Simulation summary

Formula & Symmetry & System & Functional & Remark & Result & measured \\
\hline
Al2CdMn & I4/mmm, #139 & on the lattice of MnGaAl2 & HSE06 hybrid DFT & - & N(E) within ~0.2 eV of EF 0.443 states/eV per atom; spin polarization near the Fermi level -30.20 %; highest spin magnetic moment among all atomic sites 4.025 Bohr magnetons & - \\
WO3 & Pbcn & at 12 GPa & r2SCAN+SOC & doubtful: the result may have an error that comes from the set-up or the analysis & direction-averaged hole mass mh (harmonic mean) 3.959 m_0 & - \\
Li2MgSiS2Se2 & C2, #5 & - & HSE06 hybrid DFT & - & calculated smallest direct gap 3.964 eV; direction-averaged hole mass mh (harmonic mean) 1.283 m_0 & - \\
K2HgSiSSe3 & Cm & - & r2SCAN meta-GGA & doubtful & direction-averaged hole mass mh (harmonic mean) 1.073 m_0 & - \\
As2SnTeSe4 & P1, #1 & - & DFT (PBEsol) & - & volume per atom 29.7 A^3/atom & - \\
NiCo3Zr2Si4 & C222, #21 & - & WC & doubtful: it includes the strain energy of another functional's geometry & formation energy from the elements -0.86 eV atom⁻¹ & - \\
Sb4SSeTe4 & - & nanosheet & revTPSS & doubtful & ionisation energy 4.98 eV & - \\
C3H5N3O4 & Cc, #9 & at 1.5 GPa & r2SCAN+D3(BJ) & doubtful: two programs disagree under rVV10 & length of lattice vector a 3.369 angstrom & C3H5N3O4 (Cc): a = 3.622, b = 17.385, c = 9.026 Å (single crystal, 173 K, single-crystal X-ray diffraction, on the paper's own axes) \\
AgWSr2O6 & C2/m, #12 & +1.2% uniaxial strain along [001] & r2SCAN meta-GGA & - & longest Sr bond length in the first coordination shell 2.862 angstrom; average lateral strain -0.579 % & - \\
Ag6Si & R-3m, #166 & - & HSE06 hybrid DFT & - & calculated bandgap energy 0.00 eV & - \\
GaKBr6 & P1, #1 & on the lattice of RbGaBr6 & HSE06@PBE & - & calculated smallest direct gap 3.439 eV & - \\
Sn5S2SeTe2 & C2/m, #12 & on the lattice of Pb5S2SeTe2 & mBJ & - & calculated smallest direct gap 0.395 eV & - \\
Mg3TeSe2 & Immm, #71 & +2% biaxial strain in the (010) plane, other dimensions held & OFR2 & - & direction-averaged hole mass mh (harmonic mean) 0.540 m_0; strain energy per atom 7.322 meV atom⁻¹; mean biaxial stress (tension positive) 2.665 GPa & - \\
NiTa2O6 & P42/mnm & - & DFT-LDA & - & net spin moment 0.22 μB per atom & - \\
BiIn5Ag2Ni2 & P3m1, #156 & +3% biaxial strain in the (0001) plane, other dimensions held & SevenNet-0 (machine-learned potential) & - & strain energy per atom 15.05 meV atom⁻¹; mean biaxial stress (tension positive) 3.319 GPa & - \\
AgPd4Ca2Sb3 & P-4m2, #115 & - & DFT-LDA & - & calculated bandgap energy 0.00 eV & - \\
AuAgK2Rb2P2 & Pm, #6 & -0.75% biaxial strain in the (010) plane & HSE06 hybrid DFT & - & calculated smallest direct gap 1.702 eV; strain energy per atom 0.499 meV atom⁻¹; mean biaxial stress (tension positive) -0.337 GPa & - \\
Y3LuC3 & Cc & - & r2SCAN meta-GGA & - & direction-averaged hole mass mh (harmonic mean) 0.229 m_0 & - \\
InCu2Mn6 & Immm, #71 & - & DFT (PBEsol) & not the ground state; doubtful; without LO-TO splitting & highest-frequency Γ mode without LO–TO splitting 351 cm-1 & - \\
AuFe4Ta & F-43m, #216 & - & MACE-MPA-0 (machine-learned potential) & - & volume per atom 13.3 A^3/atom & - \\
Hg3MgSe4 & Pmm2, #25 & - & ωB97X & doubtful: it includes the strain energy of another functional's geometry & energy relative to the ordered I-42m structure -0.399 meV atom⁻¹ & - \\
Ga2In3As2Sb3 & C2, #5 & - & PET-MAD-S 1.6 (machine-learned potential) & - & lowest ω_opt(Γ) (< 0 if imaginary) 59.01 cm-1 & - \\
TiTaCo & Fmmm & +4.5% biaxial strain in the (010) plane & DFT (PBEsol) & - & volume per atom 15.2 A^3/atom & - \\
CdAg2SiS3Te & Cm, #8 & - & WC & - & direction-averaged hole mass mh (harmonic mean) 0.762 m_0 & - \\